Within HSE06+D3(BJ), HfSTe (P3m1) is found to have a cell volume per atom of 25.0 Å³ per atom. SiP (R3m) was studied in LDA, where its cell volume per atom equals 19.4 Å³ per atom. Experimentally, SiP (Cmc21) has a volume of 20.64 Å³/atom (293 K, diffraction). Within LDA, CsAlSeS (Ama2) (+0.5% uniaxial strain along [001]) is found to have a cell volume per atom of 32.9 Å³ per atom. Y₂SnSe (R3̄m) was studied in LDA, where its cell volume per atom equals 25.1 Å³ per atom. Within HSE06, Sr6ZrO8 (Fm-3m) (at 4 GPa) is found to have a cell volume per atom of 16.7 Å³ per atom. Within PET-OMat-S (machine-learned potential), ZrAgAu (I4mm) is found to have a cell volume per atom of 19.1 Å³ per atom. Pb₂H₂O₂ClBr (P3m1) was studied in HSE06, where its cell volume per atom equals 19.8 Å³ per atom. Within PBEsol, Ti₂SnO₆ (P3̄1m) is found to have a cell volume per atom of 10.8 Å³ per atom. Pt2Cu2AsPS4 (Cm) was studied in PBEsol, where its cell volume per atom equals 16.7 Å³ per atom. Ag₄Al (Immm) was studied in WC, where its cell volume per atom equals 16.4 Å³ per atom. Within LAK, L10 VPt is found to have a cell volume per atom of 14.4 Å³ per atom. Measurements on VPt (P4/mmm) find a volume of 14.08 Å³/atom (diffraction). Within r2SCAN+rVV10, Co₂CrTe₄ (P4̄2m) (remark: not the ground state; doubtful) is found to have a cell volume per atom of 25.4 Å³ per atom. Within MACE-MPA-0 (machine-learned potential), Cu₃NCl₂I (Pm) is found to have a cell volume per atom of 21.7 Å³ per atom. β-Y2Si2O7 (C2/m) was studied in LDA, where its cell volume per atom equals 12.7 Å³ per atom. Experiment gives it a volume of 12.91 Å³/atom (100 K, diffraction). gallium antimonide (under an applied pressure of 4.5 GPa) was studied in vdW-DF3-opt2, where its cell volume per atom equals 26.9 Å³ per atom. NbPd2Al (P4/mmm) was studied in r²SCAN, where its cell volume per atom equals 15.1 Å³ per atom.